Computed values

formula; symmetry; case; theory; result; observed
SiGe; Cm; -; SevenNet-l3i5 (machine-learned potential); "Hill shear modulus 39.36 GPa; Young's modulus (Voigt–Reuss–Hill average) 101.2 GPa"; -
Ni₆FeMn; Fm3̄m; -; MEAM (force field); "Hill shear modulus 75.20 GPa; Young's modulus (Voigt–Reuss–Hill average) 197.8 GPa; c11 243.2 GPa; c12 145.9 GPa; c44 100.7 GPa"; -
MgCaS₂; R3̄m; lattice fixed to that of SrMgS₂; MACE-MPA-0 (machine-learned potential); "Hill shear modulus 26.54 GPa; Young's modulus (Voigt–Reuss–Hill average) 65.53 GPa; c11 80.94 GPa; c12 25.65 GPa; c13 15.51 GPa; c33 95.21 GPa"; -
SrBaLi₈B₄O₁₂; Cmmm; -; MACE-MPA-0 (machine-learned potential); "Hill shear modulus 29.79 GPa; Young's modulus (Voigt–Reuss–Hill average) 77.63 GPa; Poisson's ratio (Hill) 0.303; polycrystalline P-wave velocity 6.077 km s⁻¹; transverse acoustic velocity vT in polycrystalline form 3.230 km s⁻¹; θD from elastic constants 475.6 K"; -
Mo₄W₂TaTi; P4/mmm; -; EAM (force field); "Hill shear modulus 108.7 GPa; Young's modulus (Voigt–Reuss–Hill average) 285.2 GPa; c11 401.8 GPa; c12 172.1 GPa; c13 185.2 GPa; c33 385.3 GPa"; -
InSc₂N₃; P3̄m1; -; r2SCAN; "Hill shear modulus 130.6 GPa; Young's modulus (Voigt–Reuss–Hill average) 323.1 GPa; c11 412.1 GPa; c12 112.5 GPa; c13 97.45 GPa"; -
CrLiPO₄; I4̄; -; PET-OMat-S (machine-learned potential); "Hill shear modulus 25.87 GPa; Young's modulus (Voigt–Reuss–Hill average) 67.88 GPa; c11 123.7 GPa; c12 46.33 GPa; c13 42.54 GPa; c33 63.27 GPa"; -
Cu₃Ba₃SiGe₂; R32; -; SevenNet-0 (machine-learned potential); "Hill shear modulus 16.56 GPa; Young's modulus (Voigt–Reuss–Hill average) 43.82 GPa; c11 59.66 GPa; c12 30.22 GPa; c13 29.55 GPa; c33 75.68 GPa"; -
Cr2AlNbS6; R3; -; PET-OMat-S (machine-learned potential); "Hill shear modulus 47.59 GPa; Young's modulus (Voigt–Reuss–Hill average) 117.3 GPa; c11 144.5 GPa; c12 43.42 GPa; c13 45.54 GPa; c33 105.8 GPa"; -
GaIn₃P₄; P4̄3m; -; PET-OMAD-S (machine-learned potential); "Hill shear modulus 32.15 GPa; Young's modulus (Voigt–Reuss–Hill average) 83.19 GPa; c11 95.68 GPa; c12 53.05 GPa; c44 42.35 GPa; Poisson's ratio (Hill) 0.294"; -
MnFeAuAl; F-43m; -; MACE-MPA-0 (machine-learned potential); "Hill shear modulus 42.67 GPa; Young's modulus (Voigt–Reuss–Hill average) 116.8 GPa; c11 167.5 GPa; c12 138.9 GPa; c44 85.04 GPa; Poisson's ratio (Hill) 0.369"; -
ZrNbSi₂O₈; I4̄m2; -; MACE-MPA-0 (machine-learned potential); "Hill shear modulus 86.41 GPa; Young's modulus (Voigt–Reuss–Hill average) 226.2 GPa; c11 335.8 GPa; c12 73.57 GPa; c13 139.1 GPa; c33 436.1 GPa"; -
Zn4Te3Se; P-43m; -; Stillinger-Weber (force field); "Hill shear modulus 25.76 GPa; Young's modulus (Voigt–Reuss–Hill average) 68.17 GPa; c11 91.38 GPa; c12 50.80 GPa; c44 30.21 GPa"; -
TaHfC₂; P4/mmm; -; PET-MAD-S 1.6 (machine-learned potential); "Hill shear modulus 158.6 GPa; Young's modulus (Voigt–Reuss–Hill average) 390.2 GPa; c11 442.0 GPa; c12 205.2 GPa; c13 75.98 GPa; c33 570.5 GPa"; TaHfC2 (alloy, Fm-3m): Young's modulus = 559.3 GPa
Al₂AsSb; P3m1; -; PBEsol; "Hill shear modulus 31.95 GPa; Young's modulus (Voigt–Reuss–Hill average) 81.54 GPa; c11 107.0 GPa; c12 41.23 GPa; c13 30.99 GPa"; -
Mo4GaAlC2; P-6m2; -; MACE-MPA-0 (machine-learned potential); "Hill shear modulus 88.79 GPa; Young's modulus (Voigt–Reuss–Hill average) 229.1 GPa; c11 293.5 GPa; c12 112.2 GPa; c13 133.9 GPa; c33 292.0 GPa"; -
Cd2HgZnS4; P3m1; -; SevenNet-0 (machine-learned potential); "Hill shear modulus 15.93 GPa; Young's modulus (Voigt–Reuss–Hill average) 43.50 GPa; c11 75.02 GPa; c12 45.93 GPa; c13 37.81 GPa; c33 90.64 GPa"; -
NiFePd₂O₄; C2/m; -; PET-OMat-S (machine-learned potential); "Hill shear modulus 60.65 GPa; Young's modulus (Voigt–Reuss–Hill average) 160.2 GPa"; -
Ca3ZnO4; Pm-3m; -; rigid-ion Morse (force field); "Hill shear modulus 70.61 GPa; Young's modulus (Voigt–Reuss–Hill average) 178.3 GPa; c11 269.7 GPa; c12 52.59 GPa; c44 52.58 GPa"; -
FePd3Co3Al; P-4m2; -; EAM (force field); "Hill shear modulus 50.09 GPa; Young's modulus (Voigt–Reuss–Hill average) 135.9 GPa; c11 193.0 GPa; c12 144.4 GPa; c13 139.2 GPa; c33 192.2 GPa"; -
orthorhombic MoO₃; -; -; r²SCAN+rVV10; "Hill shear modulus 49.25 GPa; Young's modulus (Voigt–Reuss–Hill average) 116.4 GPa; Poisson's ratio (Hill) 0.182"; -
GaAlAsBi; I2₁2₁2₁; -; LDA; "Hill shear modulus 33.61 GPa; Young's modulus (Voigt–Reuss–Hill average) 84.48 GPa; Poisson's ratio (Hill) 0.257; polycrystalline P-wave velocity 4.120 km s⁻¹; transverse acoustic velocity vT in polycrystalline form 2.357 km s⁻¹; θD from elastic constants 262.8 K"; -
NbN; I4₁md; -; PBEsol; "Hill shear modulus 249.8 GPa; Young's modulus (Voigt–Reuss–Hill average) 601.7 GPa; c11 732.6 GPa; c12 158.6 GPa; c13 154.9 GPa"; "NbN (hexagonal): Young's modulus = 480 GPa; NbN (phase not stated): shear modulus = 156 GPa (isotropic average)"
Sn; Fd3̄m; pressure: 8 GPa; PBEsol; "Hill shear modulus 23.55 GPa; Young's modulus (Voigt–Reuss–Hill average) 64.22 GPa; c11 99.15 GPa; c12 68.21 GPa; c44 31.20 GPa"; "Sn (Fd-3m) at ambient pressure: C12 = 29.3 GPa (semiconducting form), C44 = 36.2 GPa (inelastic neutron scattering); Sn (body-centred tetragonal, I41/amd) at ambient pressure: shear modulus = 19 GPa; Sn (gray tin, Fd-3m) at ambient pressure: C11 = 69 GPa (300 K); Sn (β, I41/amd) at ambient pressure: Young's modulus = 49.9 GPa (293 K)"
VHfO₄; Pc; -; PET-OMat-S (machine-learned potential); "Hill shear modulus 92.35 GPa; Young's modulus (Voigt–Reuss–Hill average) 240.4 GPa; Poisson's ratio (Hill) 0.302; polycrystalline P-wave velocity 6.612 km s⁻¹; transverse acoustic velocity vT in polycrystalline form 3.523 km s⁻¹; θD from elastic constants 528.3 K"; -
fluorite-type HgF₂; -; -; MACE-MPA-0 (machine-learned potential); "Hill shear modulus 12.46 GPa; Young's modulus (Voigt–Reuss–Hill average) 35.82 GPa; c11 139.2 GPa; c12 72.39 GPa; c44 5.50 GPa; Poisson's ratio (Hill) 0.437"; -
GeTiO₃; Pm3̄m; -; SevenNet-0 (machine-learned potential); "Hill shear modulus 89.03 GPa; Young's modulus (Voigt–Reuss–Hill average) 233.6 GPa; c11 360.3 GPa; c12 130.7 GPa; c44 75.03 GPa; Poisson's ratio (Hill) 0.312"; -
TaSiC₂; P3m1; -; PET-OMAD-S (machine-learned potential); "Hill shear modulus 89.61 GPa; Young's modulus (Voigt–Reuss–Hill average) 234.5 GPa; c11 357.4 GPa; c12 111.9 GPa; c13 130.6 GPa; c33 373.8 GPa"; -
Cd₄S₃Te; Cm; -; Stillinger-Weber (force field); "Hill shear modulus 33.55 GPa; Young's modulus (Voigt–Reuss–Hill average) 83.89 GPa; Poisson's ratio (Hill) 0.250; polycrystalline P-wave velocity 4.405 km s⁻¹; transverse acoustic velocity vT in polycrystalline form 2.542 km s⁻¹; θD from elastic constants 280.3 K"; -
rock-salt AgCl; -; -; PET-OMat-S (machine-learned potential); "Hill shear modulus 7.82 GPa; Young's modulus (Voigt–Reuss–Hill average) 22.08 GPa; c11 51.87 GPa; c12 36.53 GPa; c44 7.92 GPa; Poisson's ratio (Hill) 0.412"; shear modulus = 7.1 GPa, Young's modulus = 20 GPa, C11 = 60.1 GPa (single crystal, 293 K, ultrasonic), C12 = 36.1 GPa (cubic, single crystal, 298 K), C44 = 6.2 GPa (295 K), Poisson's ratio = 0.41 (cerargyrite)
CoTiSi₄; Amm2; -; SevenNet-l3i5 (machine-learned potential); "Hill shear modulus 32.03 GPa; Young's modulus (Voigt–Reuss–Hill average) 89.14 GPa; Poisson's ratio (Hill) 0.392; polycrystalline P-wave velocity 6.287 km s⁻¹; transverse acoustic velocity vT in polycrystalline form 2.653 km s⁻¹; θD from elastic constants 376.7 K"; -
AlGaN₂; P3m1; -; PBE; "Hill shear modulus 112.1 GPa; Young's modulus (Voigt–Reuss–Hill average) 279.5 GPa; c11 349.0 GPa; c12 119.8 GPa; c13 86.26 GPa"; -